DFT results

| formula | symmetry | case | observed | theory | remark | calculated VBM–CBM gap [eV] |
|---|---|---|---|---|---|---|
| tetragonal Sr$_{3}$HfMn$_{2}$O$_{9}$ (strontium hafnium manganese oxide) | P4/mmm, tetragonal | - | - | r²SCAN | not the ground state | 0.00 |
| 6H-silicon carbide | - | +4.5% biaxial strain in the (0001) plane, other dimensions held | unstrained SiC (6-layer polytype, P63mc): band gap 3.02 eV (an indirect gap, less the exciton's binding energy, at 4.2 K, by photoluminescence) | HSE06@PBE | - | 2.71 |
| RbCu4Te3 | P4/mmm | +4.5% biaxial strain in the (001) plane, other dimensions held | - | PBEsol | - | 0.00 |
| tetragonal In$_{2}$GaBAs$_{4}$ | I-4, tetragonal | - | - | HSE06@PBE | - | 1.14 |
| cubic Hf$_{3}$GeO$_{8}$ | P-43m, cubic | - | - | PBE0 | - | 6.80 |
| trigonal InAl$_{5}$N$_{3}$As$_{3}$ | P3m1, trigonal | at 2 GPa | - | LDA | - | 0.00 |
| cubic BaTiO3 | Pm-3m | -3% uniaxial strain along [111] | unstrained BaTiO3 (Pm-3m): band gap 3.41 eV (thermal gap from high-temperature equilibrium conductivity (above 600 C), conductivity minimum vs PO2) | PBE | - | 1.70 |
| orthorhombic HfTi$_{3}$O$_{8}$ (hafnium titanium oxide) | C222, orthorhombic | +2.25% uniaxial strain along [100] | - | HSE06 | - | 3.69 |
| monoclinic Ga$_{3}$Al$_{2}$BN$_{6}$ | Cm, monoclinic | - | - | revTPSS | - | 2.80 |
| hexagonal Pb$_{5}$HgS$_{6}$ (lead mercury sulfide) | P-6m2, hexagonal | - | - | HSE06@PBE | - | 0.63 |
| Ag3Cu9Sn4 | Pm | +1.5% uniaxial strain along [001] | - | PBE | - | 0.00 |
| MgZn3O4 | P3m1 | +1.2% biaxial strain in the (0001) plane | Mg0.25Zn0.75O (alloy, wurtzite, P63mc): band gap 3.8 eV (film, 300 K, optical absorption) | PBE0+D3(BJ) | - | 3.53 |
| monoclinic PdNi$_{3}$Ge$_{4}$ (palladium nickel germanide) | Pm, monoclinic | -0.8% biaxial strain in the (010) plane | - | PBEsol | - | 0.00 |
| orthorhombic VTa$_{3}$P$_{4}$ (vanadium tantalum phosphide) | Pmm2, orthorhombic | - | - | r²SCAN | - | 0.00 |
| TiO2 | Pnma | - | TiO2 (anatase, I41/amd): band gap 3.2 eV | HSE03 | - | 4.53 |
| hexagonal aluminum nitride | P6$_{3}$/mmc, hexagonal | - | AlN (wurtzite, P63mc): band gap 6.23 eV | HSE06 | - | 2.88 |
| monoclinic SnWO$_{5}$ (tin tungsten oxide) | Pm, monoclinic | - | - | HSE06@PBE | - | 2.11 |
| cubic Laves phase Au$_{2}$Pb | - | - | band gap 0 eV (a metal, no gap) | LDA | - | 0.00 |
| MgCd3Zn4O8 | Pm | +2.25% uniaxial strain along [001] | - | PBE | - | 0.34 |
| tetragonal GeZrO$_{4}$ | P-4m2, tetragonal | on the lattice of HfZrO4 | - | GW (G0W0 from PBE) | - | 0.82 |
| GaSe | - | sheet | - | HSE06 | - | 2.70 |
| InGaSSe | P3m1 | -1.2% biaxial strain in the (0001) plane | - | PW91 | - | 0.84 |
| hexagonal Al$_{2}$SeS | P-6m2, hexagonal | at 1 GPa | - | PBE0@PBE | - | 2.51 |
| orthorhombic intermetallic Mo$_{4}$IrPt$_{2}$Ag | Pmm2, orthorhombic | - | - | LDA | - | 0.00 |